* Ca₃Al₂O₆ (I4/mmm), at 6 GPa: r2SCAN lowest ω_opt(Γ) (< 0 if imaginary) 136.6 cm-1, average electronic part of the relative permittivity 3.386, directionally averaged long-wavelength refractive index 1.840, birefringence n_∥ − n_⊥ relative to the optic axis 0.033 [experiment: Ca3Al2O6 (Pa-3) at ambient pressure: refractive index = 1.71 (at 589 nm, 298 K)]
* W2AlC (P63/mmc), -2.25% biaxial strain in the (10-10) plane: AM05 V/N 12.7 Å3/atom
* Ba₄NaCuO₆ (C2/m): r2SCAN (remark: doubtful: the cell and its end members may not have kept one structure) ΔH_mix relative to Ba₂NaO₃ (Immm) and Ba₂CuO₃ (Immm) -135.8 meV atom⁻¹
* In2Sc3N5 (R3m): r2SCAN direction-averaged hole mass m_h (harmonic mean) 0.789 m_0
* ordered Rb₀.₅K₂.₅P (P3m1), +0.75% isotropic strain within the (0001) plane: PBEsol computed energy band gap 0.19 eV
* NaZnAsO₄ (I4̄): HSE06 computed lowest direct bandgap 5.215 eV
* ordered In₀.₅Ga₀.₅Bi (P3m1): r2SCAN V/N 35.3 Å3/atom
* CuGaC₄N₄ (P4̄3m): r2SCAN unit-cell edge length a 5.811 Å, density 2.009 g cm⁻³, average nearest-neighbor distance ⟨d_NN⟩ 1.311 Å, nearest-neighbor distance averaged over N atoms 1.154 Å [experiment: a = 5.729 Å (X-ray powder diffraction)]
* TaVIr₆Al₄ (I4/mmm): HSE06 density of electronic states g(E) within roughly 0.4 eV on either side of the Fermi level 0.252 states/eV per atom
* ordered In₀.₅Al₀.₅N (R3̄m): PBEsol computed energy band gap 1.95 eV [experiment: In0.5Al0.5N (alloy, wurtzite, P63mc): optical gap = 2.56 eV (film, sputtered on sapphire, degenerate n-type 10^20-10^21 cm-3, Burstein-Moss shifted)]
* BiNbO₄ (C2/c): LDA effective mass of electrons 1.07 m_0
* Al₅P₂AsN₂ (I4̄m2): PBEsol ε(0) 12.8
* ordered MgSe₀.₅Te₀.₅ (I4̄2d), +1.5% (100) biaxial strain, out-of-plane dimension fixed: r2SCAN computed lowest direct bandgap 2.880 eV
* RbLiCdO₂ (P3m1): r2SCAN average electronic part of the relative permittivity 3.732, directionally averaged long-wavelength refractive index 1.932
* Sn₂Sb₂Te₄Se (Cm): PBEsol V/N 31.4 Å3/atom
* YSn₂N₃ (I4/mmm): HSE06 density of electronic states g(E) within roughly 0.2 eV on either side of the Fermi level 0.253 states/eV per atom
* Ca6S5Te (C2/m): PET-OMAD-S (machine-learned potential) E_form -2.10 eV atom⁻¹
* Ca₂Zn₄Al₃Ga (C222): PET-OMAD-S (machine-learned potential) V/N 18.5 Å3/atom
* ZrNbAs (I4/mmm), +1.6% (001) biaxial strain, out-of-plane dimension fixed: PET-OMAD-S (machine-learned potential) (remark: without LO-TO splitting) highest-frequency Γ mode without LO–TO splitting 236 cm-1
* LiCaAs (P4/nmm): PBEsol E_form -0.70 eV atom⁻¹
* AgScGa (P6₃/mmc): N12 V/N 17.9 Å3/atom
* Mg₄Te₃O (P4̄3m): rVV10 G_VRH 15.26 GPa, Young's modulus E in the Hill approximation 41.19 GPa, C11 61.07 GPa, C12 37.96 GPa, C44 18.38 GPa, ν (Hill average) 0.350
* AgCu5 (P4/mmm), +1.5% uniaxial strain along [110]: SCAN+rVV10 V/N 12.2 Å3/atom
* AcScSeO₆ (P312): SevenNet-0+D3(BJ) (machine-learned potential) bulk modulus K 105 GPa